Simulation summary

Q: What does GGA-PBE give for NbTiBa2O6 (Cmmm)?
A: The density of states within about 0.4 eV of the Fermi level is 0.219 states/eV per atom.

Q: What does GGA-PBE give for the (010) surface of M'-YTaO4 (P2/c) (11.1 Å film)?
A: The electron affinity is 3.39 eV.

Task: estimate the DFT-LDA result for an atomically thin sheet of Ge2CO2 (I-4m2) (2L).
Answer: calculated band gap 1.42 eV

Q: What does r²SCAN give for Al2Ni3Sb2 (Cm)?
A: The calculated band gap is 0.00 eV.

As measured, bulk GaSe (P63/mmc) has a smallest direct gap of 1.97 eV (powder, diffuse reflectance).
Task: estimate the HSE06@PBE result for an atomically thin sheet of 2H beta-GaSe (2L).
Answer: calculated smallest direct gap 2.307 eV

Q: What does PET-OMat-S (machine-learned potential) give for PbGeCl4 (C2/m)?
A: The volume is 26.7 Å³ per atom.

Task: estimate the GGA-PBEsol result for an atomically thin sheet of HfSeTe.
Answer: density of states within about 0.4 eV of the Fermi level 0.225 states/eV per atom

Q: What does PBE+D3(BJ) give for an atomically thin sheet of orthorhombic NiTa2Se5 (2L)?
A: The mean distance to the nearest neighbour is 2.468 Å, the height between the outermost atoms is 10.77 Å and the mean spacing of the layers is 6.375 Å.

Task: estimate the r²SCAN result for a (10-10)-oriented hexagonal Ni2P surface (10.1 Å thick) (remark: doubtful: it includes the strain energy of another functional's geometry).
Answer: surface energy 1.31 J/m²

Q: What does r2SCAN+D3(BJ) give for Zn substituting for Al in YAlO3 (R32) (1 in 8)?
A: The calculated widest gap near the Fermi level is 4.709 eV and the calculated gap between filled and empty levels is 0.000 eV.

Q: What does PBE+D3(BJ) give for SnZnSe2 (R3m)?
A: The calculated smallest direct gap is 0.717 eV.

Q: What does PET-MAD-S 1.6 (machine-learned potential) give for Sn2Si3Ge5 (C2)?
A: The volume is 24.0 Å³ per atom.

Task: estimate the GGA-PBEsol result for Pt3PdGeSi3 (Pm).
Answer: mean distance from Pt to its 10 nearest neighbours 2.680 Å and mean distance from Pd to its 10 nearest neighbours 2.671 Å

In experiments on LaC2 (I4/mmm), the formation enthalpy is -17 kcal/mol (298 K).
Q: What does PBE+D3(BJ) give for tetragonal LaC2 (remark: doubtful: it includes the strain energy of another functional's geometry)?
A: The energy of formation is -0.22 eV per atom.

Task: estimate the PW91 result for the (001) surface of YIn2N3 (Immm) (19.9 Å film) (remark: doubtful: it includes the strain energy of another functional's geometry).
Answer: surface energy 1.90 J/m²

Q: What does GGA-PBEsol give for the S_Cl defect in PbFCl-type SrFCl (site fraction 1/8)?
A: The net spin moment of the cell is 1 μB and the largest spin moment on one atom is 0.424 μB.